{"formula": "Os2B3", "sg": "P6_3/mmc, #194", "case": "(10-10) slab", "xc": "r2SCAN+rVV10", "work function [eV]": 5.24}
{"formula": "ThMg2Sn2", "sg": "P4/mmm, #123", "case": "(102) slab", "xc": "r2SCAN", "surface energy [J/m²]": 0.70}
{"formula": "Sc2Au3", "sg": "I4/mmm, #139", "xc": "r2SCAN", "formation energy [eV per atom]": -0.86}
{"formula": "Lu2Ir2Ga", "sg": "Immm, #71", "xc": "r2SCAN", "density [g/cm³]": 13.96, "cohesive energy [eV/atom]": 6.13, "states at Fermi level [per eV per atom]": 0.404}
{"formula": "TaBO4", "sg": "I41/amd", "xc": "r2SCAN", "density [g/cm³]": 8.00, "energy above competing phases [meV/atom]": -64, "cohesive energy [eV/atom]": 7.14, "experiment": "density = 7.86 g/cm³ (behierite)"}
{"formula": "AlB2-type ZrB2", "sg": "P6/mmm, #191", "xc": "r2SCAN+rVV10", "density [g/cm³]": 6.09, "energy above competing phases [meV/atom]": -283, "cohesive energy [eV/atom]": 7.25, "states at Fermi level [per eV per atom]": 0.09, "experiment": "density = 6.11 g/cm³ (theoretical (fully dense)), cohesive energy = 484.15 kcal/mol, or 6.9983 eV per atom (derived from the formation enthalpy)"}
{"formula": "Zn16OS15", "sg": "I-43m, #217", "case": "(321) slab", "xc": "r2SCAN", "surface energy [J/m²]": 0.81}
{"formula": "CuMg26O27", "sg": "I4/mmm", "xc": "r2SCAN", "formation energy [eV per atom]": -2.91}
{"formula": "Ga16AsN15", "sg": "P3m1", "xc": "r2SCANh", "computed band gap [eV]": 1.64}
{"formula": "M'-YTaO4", "sg": "P2/c, #13", "case": "neutral vacant O site, O-rich chemical potentials", "xc": "r2SCAN", "formation energy [eV]": 6.34}
{"formula": "LiSc2Ru", "sg": "Fm-3m", "xc": "r2SCAN", "density [g/cm³]": 4.74, "energy above competing phases [meV/atom]": 35, "cohesive energy [eV/atom]": 4.33, "states at Fermi level [per eV per atom]": 0.71}
{"formula": "RuSi31", "sg": "I-43m", "case": "(321) surface", "xc": "r2SCAN", "remark": "may be polar", "surface energy [J/m²]": 1.60}
{"formula": "wolframite-type ScTaO4", "sg": "P2/c, #13", "xc": "r2SCAN", "volume [Å³ per atom]": 11.7}
{"formula": "Sr2AuO2Br", "sg": "R-3m, #166", "case": "(0001) slab", "xc": "r2SCAN+rVV10", "surface energy [J/m²]": 0.63}
{"formula": "TiAl3-type TaNi3", "xc": "r2SCAN+rVV10", "bulk modulus [GPa]": 251}
{"formula": "La3PbO", "sg": "Pm-3m, #221", "case": "(111) slab", "xc": "r2SCAN+rVV10", "surface energy [J/m²]": 1.07}
{"formula": "CaCo2Si2", "sg": "I4/mmm, #139", "case": "(103) slab, without spin polarization", "xc": "r2SCAN+rVV10", "work function [eV]": 3.92}
{"formula": "β-Ga2O3", "case": "F dopant on an O site", "xc": "a hydrogen-like model (on r2SCAN's band mass)", "remark": "a hydrogen-like estimate", "defect's deepest level by HSE06, from the nearer band edge [eV]": 0.03, "dopant donor level below the conduction-band bottom, by HSE06 [eV]": 0.03}
{"formula": "La2SnTe", "sg": "P4/mmm", "case": "(001) surface", "xc": "r2SCAN+rVV10", "surface energy [J/m²]": 0.71}
{"formula": "Sr2AgO2Br", "sg": "R-3m, #166", "xc": "r2SCAN+rVV10", "net magnetic moment [μB per atom]": 0.00}
{"formula": "Sr2CuO2Br", "sg": "R-3m, #166", "xc": "r2SCAN+rVV10", "bulk modulus [GPa]": 56}
{"formula": "zinc-blende ZnS", "sg": "F-43m", "xc": "r2SCAN", "volume [Å³ per atom]": 19.6, "experiment": "volume = 20.51 Å³/atom (diffraction)"}
{"formula": "Ca15CuS16", "sg": "I4/mmm, #139", "xc": "HSE06", "computed band gap [eV]": 1.52}
{"formula": "LiSc2Os", "sg": "Fm-3m, #225", "case": "(110) slab", "xc": "r2SCAN", "work function [eV]": 3.67}